formula, symmetry, case, functional, remark, highest-frequency Γ mode without LO–TO splitting [cm^-1], experiment
GeSi3, C2, -1.5% biaxial strain in the (001) plane, DFT (PBEsol), without LO-TO splitting, 527, "Si0.75Ge0.25 (diamond-type random alloy, Fd-3m): highest zone-centre phonon 502 cm⁻¹ (film, 300 K, Raman scattering)"
Zr3NbN4, #65, shear strain of +1.12% between the [001] and [010] directions, DFT (PBEsol), without LO-TO splitting, 541, -
ordered Cd0.2Hg0.2Zn0.6Se, #44, -, PET-MAD-S 1.6 (machine-learned potential), without LO-TO splitting, 226, -
GeTaCSn, #25, -, DFT (PBE), without LO-TO splitting, 596, -
Cd2Bi, #194, -, PET-OMAD-S (machine-learned potential), without LO-TO splitting, 115, -
In2Ga3AlP6, #8, -, GFN1-xTB (tight binding), without LO-TO splitting, 402, -
ordered Hg0.5Zn0.5S0.5Te0.5, #160, -, DFT (PBE), "doubtful: the pseudopotential, basis or grid may have caused an error; without LO-TO splitting", 298, -
ordered In0.5Ga0.5N, #156, -, GFN1-xTB (tight binding), without LO-TO splitting, 465, -
Ge2SSe, -, "sheet, +1% biaxial strain in its plane", DFT (PBE), doubtful: it relaxed to a cell whose proportions differ from the given one's by over 8%; without LO-TO splitting, 301, -
rock-salt HfN, -, -, DFT (PBEsol), without LO-TO splitting, 510, -
Li2SbNbO6, #148, -, PET-OMAD-S (machine-learned potential), without LO-TO splitting, 817, -
Li4AgBr5, #166, -, PET-MAD-S 1.6 (machine-learned potential), without LO-TO splitting, 350, -
CuCrS2, #160, "(0001) biaxial strain, ε = +3%", DFT (LDA), without LO-TO splitting, 410, -
NbRuCo2, #25, -, PET-OMat-S (machine-learned potential), without LO-TO splitting, 238, -
tetragonal perovskite BaTiO3, -, -, DFT (PBE), without LO-TO splitting, 574, "highest zone-centre phonon 515 cm⁻¹ (single crystal, Raman)"
CaAl2SnO6, #155, -, SevenNet-0 (machine-learned potential), without LO-TO splitting, 742, -